When spinel zinc cobaltite is calculated with HSEsol, the calculated minimum direct band gap is 3.96 eV. In the lab, ZnCo2O4 (Fd-3m) shows a band gap of 1.3 eV (film, x-ray photoemission and absorption with optical spectroscopy).
We ran CAM-B3LYP on defect stannite HgIn<sub>2</sub>Te<sub>4</sub> (after r2SCAN+rVV10 structural relaxation) and found that its calculated minimum direct band gap is 3.42 eV. As measured, it has a band gap of 0.9 eV (defect stannite, single crystal, 300 K, direct, E perpendicular to c, electroreflectance).